Computed values

r2SCAN run on Al2PAs [P-4m2] finished: E_form = -0.68 eV per atom
PBEsol run on InFeO3 [P63/mmc] finished: net magnetization = 0.55 Bohr magnetons per atom
r2SCAN run on BiSbS3, sheet, +1.5% uniaxial strain in its plane, at right angles to a shortest lattice vector, other dimensions held finished: E_strained − E_unstrained = 1.416 meV/atom, in-plane uniaxial stress (+ tensile, − compressive) = 1.167 N/m
LDA run on h-ScN finished: bulk modulus = 182 GPa; vs lab value: ScN (Fm-3m): bulk modulus = 221 GPa (powder, synchrotron XRD in a diamond anvil cell to 53.9 GPa)
PBEsol run on CsScBr3 [P63/mmc] finished: density of states N(E) averaged over approximately EF ± 0.2 eV = 0.446 states/eV per atom
vdW-DF-C09 run on AgCo2Ni [Pmm2], in the RhCo2Ni lattice finished: density of states N(E) averaged over approximately EF ± 0.2 eV = 1.123 states/eV per atom, Fermi-surface average of vF = 2.394 10⁵ m/s, spin polarisation near the Fermi level = -70.79 %, maximum site-projected spin moment = 1.599 μ_B
PBEsol run on SrPbTi2O6 [I-42m], +0.5% (001) biaxial strain finished: E_strained − E_unstrained = 0.484 meV/atom, average in-plane normal stress (+ tensile, − compressive) = 1.568 GPa
PBEsol run on Ti2NbN3 [C2/m], -3% (001) biaxial strain finished: cell parameter a = 15.19 angstrom, unit cell dimension b = 2.920 angstrom, unit-cell parameter c = 5.355 angstrom, mass density = 6.797 g cm⁻³, mean nearest-neighbour distance = 2.085 angstrom, d_min(Ti–first shell) = 2.055 angstrom
SevenNet-l3i5+D3(BJ) (machine-learned potential) run on Ti2ZrO6 [Immm] finished: volume = 9.9 Å³/atom
r2SCAN run on HfTaV4N6 [P3m1], -1.6% (10-10) biaxial strain finished: unit-cell parameter c = 14.39 angstrom, mass density = 9.448 g cm⁻³, mean nearest-neighbour distance = 2.066 angstrom, d_min(V–first shell) = 1.972 angstrom, maximum first-shell V–neighbour separation r_max = 2.332 angstrom, relative change in the (10-10) interplanar spacing = 3.434 %
PBE run on rock-salt InSe finished: density of states N(E) averaged over approximately EF ± 0.2 eV = 0.521 states/eV per atom, Fermi-surface average of vF = 8.043 10⁵ m/s
PET-OMAD-S (machine-learned potential) run on PdNiSi2 [P21/m], +0.5% (001) biaxial strain finished: volume = 13.3 Å³/atom
PBE run on Sr2MgReO6 [Fm-3m], [001]–[110] shear strain: +3.6% finished: mean nearest-neighbour distance = 2.114 angstrom, d_min(Sr–first shell) = 2.775 angstrom, maximum first-shell Sr–neighbour separation r_max = 2.867 angstrom
SCAN run on Mg3ZnO4 [Cmmm] (remark: doubtful: it includes the strain energy of another functional's geometry) finished: total energy with respect to the P21/m structure = -1.36 meV/atom
PBEsol run on PbTe, nanosheet, in the SnTe lattice finished: E_vac − E_VBM = 4.33 eV
r2SCAN run on FePd [Pm-3m], pressure: 3 GPa (remark: not the ground state) finished: net magnetization = 1.76 Bohr magnetons per atom; vs lab value: FePd (alloy, Fm-3m) at ambient pressure: saturation moment per atom = 1.685 μB (magnetic induction)
GW (G0W0@PBE) run on CaTiO3 [Pm-3m] finished: calculated band gap Eg = 3.35 eV; vs lab value: CaTiO3 (perovskite, Pnma): band gap = 3.56 eV
PBEsol run on CaF2 [Fm-3m], +4.5% shear strain between [001] and [110] (remark: without LO-TO splitting) finished: highest-frequency Γ mode without LO–TO splitting = 324 cm⁻¹; vs lab value: unstrained CaF2 (fluorite, Fm-3m): highest zone-centre phonon = 320 cm⁻¹ (Raman spectroscopy)
rev-vdW-DF2 run on rock-salt ZrN finished: elastic stiffness coefficient c44 = 120.3 GPa, Poisson's ratio (Hill) = 0.249, speed of sound (longitudinal, polycrystalline) = 8.038 km/s, isotropic aggregate VS = 4.649 km/s, θD from the mean sound velocity = 668.5 K; vs lab value: C44 = 138 GPa (rock salt), Poisson's ratio = 0.26, Debye temperature = 515 K (B1, calorimetric, computed per mole of metal atoms, not per mole of all atoms, low-temperature specific heat)
PBE0@PBE run on Y2O3 [R-3c], on the lattice of In2O3 finished: calculated band gap Eg = 7.19 eV; vs lab value: unstrained Y2O3 (Ia-3): band gap = 5.6 eV (approximate value)
PBE run on YInO3 [R32] finished: volume = 14.1 Å³/atom; vs lab value: YInO3 (P63cm): volume = 13.86 Å³/atom (diffraction)
r2SCAN run on rock-salt SrS [Fm-3m] finished: hole effective mass (harmonic mean over directions) = 0.561 m_0, melting temperature Tm = 2632 K; vs lab value: melting point = 2226 °C (cubic)
PBE run on Hf2ZrTi2N5 [R-3m], -1.5% uniaxial deformation along [0001] finished: density of states N(E) averaged over approximately EF ± 0.2 eV = 0.387 states/eV per atom, E_strained − E_unstrained = 2.686 meV/atom, σ_uniaxial (tensile > 0) = -5.055 GPa
LDA run on Na2GeO3 [Cmc21], pressure: 20 GPa finished: hole effective mass (harmonic mean over directions) = 1.053 m_0